We ran r²SCAN on Al3B2As5 (I-4m2) and found that its volume is 19.0 A^3/atom.
When ordered GaSb0.75P0.25 (P-43m) is calculated with LDA, the volume is 25.6 A^3/atom.
As measured, Ti (P63/mmc) has a volume of 17.64 Å³/atom (diffraction). We ran EAM (force field) on alpha-Ti and found that its volume is 17.7 A^3/atom.
When Cs2LiScCl6 (R-3m) is measured, the volume is 27.66 Å³/atom (diffraction). When Cs2LiScCl6 (Fm-3m) is calculated with r²SCAN, the volume is 27.1 A^3/atom.
When Ti6PdPb intermetallic (Pm-3) is calculated with GGA-PBEsol, the volume is 16.6 A^3/atom.
We ran optB88-vdW on Sr6Te5Se (C2/m) and found that its volume is 36.1 A^3/atom.
When CaMoO4 (I41/a) is measured, the volume is 12.98 Å³/atom (diffraction). When calcium molybdenum oxide (CaMoO4) (P4/nbm) is calculated with r²SCAN, the volume is 12.8 A^3/atom.
Measurements on Au3In (Pmmn) at ambient pressure find a volume of 17.98 Å³/atom (diffraction). We ran PET-OMAD-S (machine-learned potential) on Au3In (Pmmn) (at 9 GPa) and found that its volume is 16.8 A^3/atom.
When Sr2Ag2AsPO8 (Amm2) is calculated with MACE-MPA-0 (machine-learned potential), the volume is 15.3 A^3/atom.
When Pb2CdS3 (Cmcm) is calculated with r²SCAN, the volume is 24.7 A^3/atom.
We ran r2SCAN-L on ScGa3Al2 intermetallic (P-3m1) and found that its volume is 17.1 A^3/atom.
When rhombohedral BiAlO3 (R3c) is calculated with HSE, the volume is 11.1 A^3/atom.